CaNd₃Sc₄Te₈ in No. 166 (pH: 7) was studied in a Pourbaix diagram (r2SCAN, with tabulated energies of ions and oxides), where its thermodynamic driving force for aqueous decomposition at pH 7 and a potential of 1.23 V equals 5.15 eV/atom, its atomic fraction lost to dissolution or gas evolution at pH 7 and 1.23 V (excluding O and H) equals 34 % and its volume of oxygen-bearing solid decomposition products relative to the original volume at 1.23 V and pH 7 equals 0.9.

Within PBEsol, Mg₄Ti₂O₃N₃ in No. 164 is found to have a shear modulus of elasticity of 152 GPa and an elastic modulus (E) of 362 GPa.

Yb₂Cu₃Zn₈Al₆ in No. 166 was studied in r²SCAN, where its net spin moment equals 0.0 μ_B/atom.

Within r2SCAN+rVV10, RbNbO3 in P4mm is found to have a crystallographic density D_x of 5.53 g cm⁻³, a decomposition energy ΔE_d (compound minus competing phases) of -54 meV/atom and an atomisation energy per atom of 5.97 eV/atom.

Within r2SCAN+rVV10, Sb₂SeS₂ in No. 166 is found to have a net spin moment of 0.0 μ_B/atom.

CsNaSn₂Sb₂ in No. 156 was studied in r2SCAN+rVV10, where its cell volume per atom equals 36 A^3/atom.

Within HSE06+D3, Ag₂BeSiTe₄ in No. 121 is found to have a calculated band gap E_g of 0.9 eV.

Mg₂AlNbO₆ in No. 146 was studied in r²SCAN, where its crystallographic density D_x equals 4.37 g cm⁻³, its decomposition energy ΔE_d (compound minus competing phases) equals 52 meV/atom and its atomisation energy per atom equals 6.09 eV/atom.

CoBe4B in R3m was studied in r²SCAN, where its bulk elastic modulus equals 192 GPa.

Within r2SCAN+rVV10, CaGe(BF4)Cl3 in R-3 is found to have a net spin moment of 0.0 μ_B/atom.

The (101) facet of La₂MoO₆ in No. 121 was studied in r²SCAN, where its surface energy σ equals 0.7 J/m².

Within derived from Boltzmann transport at a constant relaxation time (r2SCAN's bands fitted to HSE06's, with spin-orbit coupling), and from Boltzmann transport with scattering in proportion to the density of states (r2SCAN's bands fitted to HSE06's, with spin-orbit coupling), Hf2TeSe2S in P2/m (temperature: 300, bands: hse06) is found to have an intrinsic (undoped) Seebeck coefficient S at 300 K (consensus of both models) of 163 μV/K.

Within HSE06, YMg(CN2)N in R3m is found to have a calculated band gap E_g of 4.1 eV.

Within r2SCAN+rVV10, Zr2OS3 in P21/m is found to have a bulk elastic modulus of 61 GPa.

Within r2SCAN+U, NiAu3O6 in C2/c is found to have a cell volume per atom of 17 A^3/atom.

ScAlO₃ in No. 194 was studied in r2SCAN, without spin-orbit coupling, over all directions, where its average electron effective mass equals 1.53 m_e.

Within Meep, on r2SCAN with the gap of HSE06, SrLa₂Se₄ in No. 122 is found to have a polarization extinction ratio (PER) of the wire grid at 248 nm of 55.5 dB and a WGP transmission T (λ = 248 nm) of 40 %.

Within phonons alone in PBEsol, with the spins held in order, at 300 K, TaMn2B4 in Immm is found to have an electron mean free path due to electron-phonon scattering at 300 K of 13.6 nm and a phonon contribution to the electrical resistivity at 300 K of 12.29 uOhm cm.

K₃Ag₃Ba₃P₄Se₁₆ in No. 199 (temperature: 300) was studied in Boltzmann equation in PET-MAD, on a structure that the potential relaxed and DFT didn't, where its κ_C/(κ_P + κ_C) at 300 K (phonon BTE, ML potential) equals 45.03 %, its MLIP-BTE ratio of four-phonon to total scattering for heat-conducting modes at T = 300 K equals 17.5 %, its κ-weighted median phonon MFP (MLIP, BTE, 300 K) equals 27.9 nm, its κ_lat (a axis, 300 K, MLIP-BTE) equals 0.44 W/m·K, its phononic thermal conductivity κ_ph parallel to the crystallographic b axis at 300 K from the BTE with a machine learning potential (MLP) equals 0.44 W/m·K and its MLIP-based BTE lattice thermal conductivity along c at 300 K equals 0.44 W/m·K.

Mg5Zn3Se16 in R-3 was studied in r²SCAN, where its net spin moment equals 0.0 μ_B/atom.

Within HSE06, pyrochlore Y₂Zr₂O₇ is found to have a calculated band gap E_g of 4.4 eV.

Tl₃Sc₃Te₂Se₄ in No. 12 was studied in r²SCAN, where its formation energy equals -1.3 eV/atom.

Tl₂Ag₂HgZn₃As₄Se₁₂ in No. 1 was studied in HSE06, where its calculated direct gap E_g^dir equals 2.15 eV.

Within r²SCAN, ScZrP2 in P63/mmc (spin-orbit: if heavy) is found to have a phonon-limited resistivity at 300 K along the most conductive direction (r2SCAN, with any spin-orbit correction) of 34.34 uOhm cm, a r2SCAN electrical resistivity anisotropy ratio (max/min, including any SOC correction) of 1.25, a phonon-limited resistivity at 77 K from the Ziman formula (r2SCAN, including any spin-orbit correction) of 4.72 uOhm cm, a phonon-limited TCR at 300 K (r2SCAN, including any SOC correction) of 0.387 % per K, an electron transport relaxation time τ_tr at 300 K (Drude model, r2SCAN, incl. any SOC correction) of 12.7 fs and a r2SCAN plasma energy including any spin-orbit correction of 3.12 eV.

Within r²SCAN, Sc₂PdB₃C₃Bi in No. 174 is found to have a shear modulus of elasticity of 62 GPa and an elastic modulus (E) of 157 GPa.

Y2ZrIr in Pnma was studied in r²SCAN, where its crystallographic density D_x equals 7.51 g cm⁻³, its decomposition energy ΔE_d (compound minus competing phases) equals 92 meV/atom, its atomisation energy per atom equals 5.79 eV/atom and its density of states at the Fermi level equals 1.12 per eV per atom.

Within r²SCAN, NaCaNb2O6 in Pmn21 is found to have a net spin moment of 0.0 μ_B/atom.

cubic pyrochlore Y₂Ge₂O₇ (temperature: 300, mass of: Y, mass: 27.0) was studied in Boltzmann equation in r2SCAN, with Y's mass set to 27, where its average lattice thermal conductivity at 300 K (BTE, r2SCAN) with the atomic mass of one element changed equals 8.41 W/m·K, its maximum directional κ_L at 300 K from the r2SCAN phonon Boltzmann transport equation with one element's mass modified equals 8.41 W/m·K, its lattice thermal conductivity along the least conductive direction at 300 K (BTE, r2SCAN, one element's atomic mass modified) equals 8.41 W/m·K, its κ_L,max/κ_L,min at 300 K (r²SCAN, BTE, mass of one element modified) equals 1.00, its r2SCAN BTE isotope-pure κ_ph at T = 300 K, averaged over directions, with one element assigned a different mass equals 8.51 W/m·K and its average phonon linewidth-to-frequency ratio at 300 K from the r2SCAN Boltzmann transport equation with the mass of one element modified equals 2.05 %.

Within AMSET without the carriers' screening of phonons (r2SCAN's bands fitted to HSE06's, with spin-orbit coupling), TlRh5S8 in C2/m (temperature: 600, bands: hse06, carriers: holes, doping: 19) is found to have a μ_p at 600 K from AMSET of 8 cm2/V·s, a hole drift mobility along the second-best axis at T = 600 K from AMSET of 6 cm2/V·s, a relative contribution of polar optical phonons to hole scattering in the pure crystal at 600 K of 97 %, an intrinsic hole–polar-phonon scattering rate at 600 K of 205.6 per ps, an AMSET-calculated mobility at 600 K for a hole concentration of 10¹⁹ cm⁻³ of 8 cm2/V·s and an AMSET-predicted p-type electrical conductivity at a carrier density of 10¹⁹ cm⁻³ and T = 600 K of 12 S/cm.

Within r²SCAN, ScTi₄Ni₄CuSn₅ in No. 160 (temperature: 300) is found to have a lattice thermal conductivity along the c axis at 300 K (BTE, r2SCAN) of 9.93 W/m·K and an increase in κ_L from natural abundance to isotopically pure at 300 K in r2SCAN of 3.3 %.

half-Heusler MgCuSn (wavelength: 633, thickness: 10) was studied in PBEsol, where its color coordinate a* equals -3, its b* equals -31, its C* equals 31, its total solar absorptance of a smooth, flat surface equals 33 %, its T_vis (daylight, 10 nm thick film) equals 41 % and its hyperbolic window width ΔE equals 0.00 eV.

TiSeS in No. 186 (no spin) was studied in r2SCAN+rVV10, where its formation energy equals -1.4 eV/atom.